According to r2SCAN, monoclinic MgRh (C2/m) has a V/N of 15 A^3/atom. Experiment gives MgRh (Pm-3m) a volume of 14.88 Å³/atom (diffraction).
At the r²SCAN shifted to the HSE06 gap level, Rb2In2(Te4O10)(TeO3)2 (P-1) shows a static refractive index n(0) of 1.91, an electronic dielectric constant of 3.64, a n at 589 nm of 1.96, a long-wavelength birefringence of 0.134, a birefringence at 589 nm of 0.148 and a Vd of 26.